r2SCAN0 predicts that rock-salt SnTe (Fm-3m) has a calculated band-gap energy of 0.92 eV. Experimentally, it has a band gap of 0.18 eV.
HSE06@PBE gives Ga2PAs (P3m1) (-0.8% uniaxial strain parallel to [0001]) a calculated band-gap energy of 1.46 eV. Measurements on unstrained Ga2PAs (alloy, F-43m) find a band gap of 2.0 eV (300 K).
RPBE gives 3C-silicon carbide (biaxially strained by +2% in the (001) plane, cell otherwise fixed) a calculated band-gap energy of 1.21 eV. Measurements on unstrained SiC (3C, F-43m) find a band gap of 2.36 eV (approximate).
HSE06@PBE gives Ge2As2Te5 (P-3m1) (+1% uniaxial strain parallel to [11-20]) (remark: doubtful: the step to a band edge, which was taken from another method's bands, may not hold here) a calculated band-gap energy of 0.47 eV.
HSE03 predicts that ScGaN2 (P4/mmm) (uniaxially strained by +1.6% along [110], zero transverse strain) has a calculated band-gap energy of 0.20 eV.
DFT (PBE) gives CaZnO2 (P-4m2) a calculated band-gap energy of 1.81 eV.
DFT (PBEsol) predicts that TiWO5 (I4mm) has a calculated band-gap energy of 0.70 eV.
DFT (PBEsol) gives hexagonal cadmium telluride a calculated band-gap energy of 0.71 eV. In experiments on CdTe (P63mc), the band gap is 1.47 eV (film, UV-Vis absorption).
DFT (PBE) gives GaAl4P5 (Imm2) a calculated band-gap energy of 1.63 eV.
HSE06@PBE gives Zn4S2SeTe (P3m1) (P3m1 ordering, 30% unlike pairs) a calculated band-gap energy of 1.16 eV.
DFT (PBEsol) predicts that CaMg2Sb2 (P-3m1) (biaxially strained by +1.5% in the (0001) plane, cell otherwise fixed) has a calculated band-gap energy of 0.60 eV.
DFT (r2SCAN) predicts that ScZnAlO4 (R3m) has a calculated band-gap energy of 3.85 eV.
WC predicts that Sc4InN5 (R-3m) has a calculated band-gap energy of 0.42 eV.
hybrid DFT (HSE06) gives chalcopyrite copper indium diselenide a calculated band-gap energy of 0.75 eV. Experiment gives it a band gap of 1.02 eV (chalcopyrite).
GW (G0W0@LDA) predicts that CaZn2P2 (P-3m1) has a calculated band-gap energy of 1.66 eV.
HSE06@PBE gives Zr3Sn3N8 (R3) a calculated band-gap energy of 2.02 eV.
GW (G0W0@PBE) predicts that TiZrO4 (P-4m2) has a calculated band-gap energy of 3.86 eV. Experimentally, TiZrO4 (alloy, Pbcn) has a band gap of 3.65 eV (diffuse reflectance at room temperature).
RPBE gives Ta2NbN3 (P3) (-0.8% uniaxial strain parallel to [11-20]) a calculated band-gap energy of 0.00 eV.
PBE0 predicts that Zn5SSe2Te2 (Imm2) has a calculated band-gap energy of 2.64 eV.
DFT (PBE) predicts that MgHgH3F (Amm2) (P = 4 GPa) has a calculated band-gap energy of 0.34 eV.
HSE06@PBE gives a two-dimensional crystal of boron nitride (under an in-plane biaxial strain of +1.5%) a calculated band-gap energy of 5.68 eV.
WC gives YScAuGa (P-43m) a calculated band-gap energy of 0.00 eV.
DFT-LDA gives Nb3TaC3Si (P3m1) (lattice fixed to that of Nb3VC3Si) a calculated band-gap energy of 0.00 eV.
DFT (PBEsol) gives BaMgCd2O4 (P4/mmm) a calculated band-gap energy of 0.00 eV.